MgRuO4 (Pnc2) by HSE (remark: doubtful: it relaxed to a cell whose proportions differ from the given one's by over 8%) => wavenumber of the lowest-lying optical phonon at the Brillouin zone centre (negative if imaginary) 152.8 cm^-1
Zr3AgZn2 (P4mm) by GGA-PBEsol => wavenumber of the lowest-lying optical phonon at the Brillouin zone centre (negative if imaginary) 78.13 cm^-1, phonon-limited in-plane resistivity ρ_ab at room temperature 38.38 μΩ cm, e-ph resistivity at room temperature (I ∥ c) 56.96 μΩ cm, electron-phonon coupling constant λ 0.422, electron mean free path (EMFP) at room temperature 5.127 nm
Pb3SnS4 (R-3m, No. 166), -1.2% biaxial strain in the (0001) plane by DFT-LDA => wavenumber of the lowest-lying optical phonon at the Brillouin zone centre (negative if imaginary) 39.81 cm^-1
HfZnNiAl (P63mc, No. 186) by GGA-PBEsol => wavenumber of the lowest-lying optical phonon at the Brillouin zone centre (negative if imaginary) 95.24 cm^-1, phonon-limited in-plane resistivity ρ_ab at room temperature 47.66 μΩ cm, e-ph resistivity at room temperature (I ∥ c) 52.44 μΩ cm, electron-phonon coupling constant λ 0.420, electron mean free path (EMFP) at room temperature 4.701 nm
ZnSnBi2 (I-42d, No. 122) by PET-OMat-S (machine-learned potential) (remark: metallic, and in good metals electrons carry most of the heat; the lattice part leaves out scattering by electrons, so may be too high) => wavenumber of the lowest-lying optical phonon at the Brillouin zone centre (negative if imaginary) 33.79 cm^-1, isotropic average of the lattice thermal conductivity tensor at room temperature 4.213 W/mK, lattice thermal conductivity perpendicular to the c axis at room temperature 4.143 W/mK, κ_ph ∥ c at room temperature 4.354 W/mK, average lattice thermal conductivity of the isotopically pure crystal at room temperature 4.242 W/mK
Cu3AgCl4 (I-42m, No. 121), +0.8% biaxial strain in the (001) plane by r²SCAN => wavenumber of the lowest-lying optical phonon at the Brillouin zone centre (negative if imaginary) 16.05 cm^-1
Ni3In2Ge (P6/mmm), on the lattice of Ni3In2Sn by r²SCAN => wavenumber of the lowest-lying optical phonon at the Brillouin zone centre (negative if imaginary) -74.28 cm^-1
Ga3Al3P2Sb4 (P3m1, No. 156), -1.5% uniaxial strain along [11-20] by GGA-PBEsol => wavenumber of the lowest-lying optical phonon at the Brillouin zone centre (negative if imaginary) 29.67 cm^-1
ZnZr2Sn (I4/mmm, No. 139) by MACE-MPA-0 (machine-learned potential) => wavenumber of the lowest-lying optical phonon at the Brillouin zone centre (negative if imaginary) 113.9 cm^-1
CrB-type ScSi (Cmcm, No. 63), -3% uniaxial strain along [010], other dimensions held by HSE => wavenumber of the lowest-lying optical phonon at the Brillouin zone centre (negative if imaginary) 203.9 cm^-1
Pb3ZnSeTe3 (Cm) by GGA-PBEsol => wavenumber of the lowest-lying optical phonon at the Brillouin zone centre (negative if imaginary) 27.77 cm^-1
ZnMoO4 (P2/c) by HSE => wavenumber of the lowest-lying optical phonon at the Brillouin zone centre (negative if imaginary) 81.07 cm^-1
2H-WSe2 (P63/mmc), at 1 GPa by rev-vdW-DF2 => wavenumber of the lowest-lying optical phonon at the Brillouin zone centre (negative if imaginary) 25.55 cm^-1, isotropic average of the lattice thermal conductivity tensor at room temperature 35.81 W/mK, lattice thermal conductivity perpendicular to the c axis at room temperature 51.67 W/mK, κ_ph ∥ c at room temperature 4.101 W/mK, average lattice thermal conductivity of the isotopically pure crystal at room temperature 38.56 W/mK [experimental value: WSe2 (P63/mmc) at ambient pressure: thermal conductivity = 40 W/(m K) (in the basal plane, 295 K, time-domain thermoreflectance), thermal conductivity = 2 W/(m K) (along c, bulk)]
LaOsSi3 (I4mm, No. 107), -3% biaxial strain in the (001) plane by HSE => wavenumber of the lowest-lying optical phonon at the Brillouin zone centre (negative if imaginary) 133.5 cm^-1
NbTe2Cl2 (C2/m, No. 12) by optB88-vdW => wavenumber of the lowest-lying optical phonon at the Brillouin zone centre (negative if imaginary) 60.63 cm^-1
MgTi5 (P-6m2, No. 187) by r²SCAN => wavenumber of the lowest-lying optical phonon at the Brillouin zone centre (negative if imaginary) 48.33 cm^-1
La2CoRh2Ni (C2/m), -0.8% uniaxial strain along [010] by r²SCAN => wavenumber of the lowest-lying optical phonon at the Brillouin zone centre (negative if imaginary) 85.33 cm^-1
IrCu2Al3 (Cmmm, No. 65) by PET-OMat-S (machine-learned potential) => wavenumber of the lowest-lying optical phonon at the Brillouin zone centre (negative if imaginary) 32.27 cm^-1
NbAu4 (I4/m, No. 87), -1.6% uniaxial strain along [001] by GGA-PBEsol => wavenumber of the lowest-lying optical phonon at the Brillouin zone centre (negative if imaginary) 81.14 cm^-1
W2InGaO8 (Imm2, No. 44), at 4.5 GPa by MACE-MPA-0 (machine-learned potential) => wavenumber of the lowest-lying optical phonon at the Brillouin zone centre (negative if imaginary) 74.53 cm^-1
CoPtCu10 (C2/m, No. 12), at 1.5 GPa by MACE-MPA-0 (machine-learned potential) => wavenumber of the lowest-lying optical phonon at the Brillouin zone centre (negative if imaginary) 84.25 cm^-1
double perovskite MgLa2GeO6 by PBE0 => wavenumber of the lowest-lying optical phonon at the Brillouin zone centre (negative if imaginary) 36.65 cm^-1
RbNaZn2Sb2 (P-3m1) by GGA-PBEsol => wavenumber of the lowest-lying optical phonon at the Brillouin zone centre (negative if imaginary) 39.45 cm^-1
Ba2Rh2Zn (R-3m, No. 166), -2.4% biaxial strain in the (0001) plane by HISS => wavenumber of the lowest-lying optical phonon at the Brillouin zone centre (negative if imaginary) 25.75 cm^-1
AuCd (Pnma) by r²SCAN => wavenumber of the lowest-lying optical phonon at the Brillouin zone centre (negative if imaginary) 44.45 cm^-1
Zn4OTe3 (P-43m, No. 215), +3% biaxial strain in the (001) plane by r²SCAN => wavenumber of the lowest-lying optical phonon at the Brillouin zone centre (negative if imaginary) 59.31 cm^-1
Y2ZnGeO6 (R3, No. 146) by SevenNet-0 (machine-learned potential) => wavenumber of the lowest-lying optical phonon at the Brillouin zone centre (negative if imaginary) 134.6 cm^-1
NaBiF4 (P4/mmm) by SevenNet-l3i5 (machine-learned potential) => wavenumber of the lowest-lying optical phonon at the Brillouin zone centre (negative if imaginary) 91.55 cm^-1
Ta3CrMo2 (P4/mmm, No. 123) by PET-OMat-S (machine-learned potential) => wavenumber of the lowest-lying optical phonon at the Brillouin zone centre (negative if imaginary) 64.58 cm^-1
antiperovskite Sr3SnO (Pm-3m), +0.8% uniaxial strain along [001] by GGA-PBEsol => wavenumber of the lowest-lying optical phonon at the Brillouin zone centre (negative if imaginary) 83.94 cm^-1
FeRh4Ge3 (P4/mmm) by PET-OMat-S (machine-learned potential) => wavenumber of the lowest-lying optical phonon at the Brillouin zone centre (negative if imaginary) 29.88 cm^-1
CoGaGe (F-43m, No. 216) by HSE => wavenumber of the lowest-lying optical phonon at the Brillouin zone centre (negative if imaginary) 184.0 cm^-1